Computed values

compound  symmetry  system  measured  theory  remark  result
MoPt2-type VNi₂  -  +1.5% [100] uniaxial strain  unstrained VNi2 (Immm): volume = 11.57 Å³/atom (diffraction)  GGA-PBEsol  -  volume 11 Å³ per atom
Sc₃GaN₄ (scandium gallium nitride)  Cmmm, no. 65  -  -  GGA-PBEsol  -  calculated electronic band gap 0.4 eV
Ti₂NbVN₄ (titanium niobium vanadium nitride)  R3m, no. 160  +3% equibiaxial strain in (101̄0), other strain components zero  -  GGA-PBEsol  -  average nearest-neighbor distance ⟨dNN⟩ 2.109 Å; shortest N–neighbor distance in the first coordination shell 2.065 Å; longest N bond length in the first coordination shell 2.234 Å
In₂AlGaSe₆ (indium aluminum gallium selenide)  P1, no. 1  constrained to the In₂AlGaS₆ lattice  -  GGA-PBEsol  -  average nearest-neighbor distance ⟨dNN⟩ 2.387 Å; mean first-shell distance ⟨R⟩ for the Se site 2.480 Å
KNbO3  Amm2  -  -  GGA-PBEsol  doubtful  calculated electronic band gap 1.9 eV
Y₂AlSi₂ (yttrium aluminum silicide)  Immm, no. 71  -  volume = 20.17 Å³/atom (diffraction)  PET-OMat-S (machine-learned potential)  -  volume 20 Å³ per atom
Fe-Co-Al compound Fe₂CoAl  P4/mmm, no. 123  -  -  LDA  -  calculated electronic band gap 0.0 eV
Zn₂InAl₃O₈ (zinc indium aluminum oxide)  Cm, no. 8  biaxial ε∥ = -4.5%, (010) plane  -  GGA-PBE  -  calculated direct gap Eg,dir 2.332 eV
Nb₃ZrC₂ (niobium zirconium carbide)  Cm, no. 8  -  -  PET-OMat-S (machine-learned potential)  -  lowest Γ-point phonon frequency excluding acoustic modes (imaginary reported as negative) 151.9 1/cm
AuSiAs  F4̄3m, no. 216  -  -  GGA-PBEsol  without LO-TO splitting  ω_max(Γ) 179 1/cm
LaKO₂ (lanthanum potassium oxide)  P6₃/mmc, no. 194  -  LaKO2 (α-NaFeO2 type, R-3m): density = 4.72 g/cm³ (X-ray density)  GGA-PBEsol  -  density 4.014 g/cm^3; average nearest-neighbor distance ⟨dNN⟩ 2.441 Å; lattice constant a 3.745 Å; unit-cell parameter c 14.30 Å; average nearest-neighbor distance at the 6-coordinate La site 2.439 Å
K2NiF4-type Sr₂SnO₄  I4/mmm, no. 139  biaxial ε∥ = +1.6%, (110) plane  -  mBJ  doubtful  directional harmonic mean hole mass ⟨1/mh*⟩⁻¹ 1.820 mₑ
Pb2ZrTiO6  I4/m  -  -  PBE+U  -  calculated electronic band gap 2.4 eV
BaAl₂ZrO₆ (barium aluminum zirconium oxide)  P4/mmm, no. 123  -  -  GGA-PBEsol  -  electron effective mass m* 0.59 mₑ
TiMoVN3  Imm2  at 3 GPa  -  r²SCAN  -  lattice constant a 2.944 Å; unit cell dimension b 4.203 Å; unit-cell parameter c 9.091 Å; density 6.990 g/cm^3; average nearest-neighbor distance ⟨dNN⟩ 2.061 Å; shortest Ti–neighbor distance in the first coordination shell 2.054 Å
Pt-In-Sn compound Pt₃In₃Sn₂  Pm, no. 6  -  -  GGA-PBEsol  -  mean first-shell distance ⟨R⟩ for the In site 3.134 Å
CoAgAl2  P4/mmm  +2% uniaxial strain along [001], other dimensions held  -  LDA  -  total magnetic moment per atom 0.1 μ_B/atom
Sn₃N₄ (tin nitride)  P31c, no. 159  -  Sn3N4 (Fd-3m): band gap = 1.6 eV (powder, soft X-ray absorption and emission spectroscopy)  HSE06@PBE  -  calculated electronic band gap 1.2 eV
B1 AlN  -  biaxial ε∥ = -1%, (001) plane  unstrained AlN (P63mc): volume = 10.43 Å³/atom (diffraction)  PET-MAD-S 1.6+D3(BJ) (machine-learned potential)  -  volume 8 Å³ per atom
Hf₃Ti₂MoN₆ (hafnium titanium molybdenum nitride)  Pm, no. 6  -  -  GGA-PBEsol  -  formation enthalpy -1.7 eV per atom
Cr₉Cu₃O₁₆ (chromium copper oxide)  C2, no. 5  -  -  PBE+U  -  volume 11 Å³ per atom
InAlP₂ (indium aluminum phosphide)  Ima2, no. 46  -  -  GGA-PBEsol  -  volume 23 Å³ per atom
RbKH4N2  Pm  -0.75% uniaxial strain along [100]  -  r²SCAN  -  electron effective mass m* 0.44 mₑ
Sr₂TiPbO₆ (strontium titanium lead oxide)  P4/mmm, no. 123  -  -  GGA-PBEsol  doubtful  average ε∞ 5.823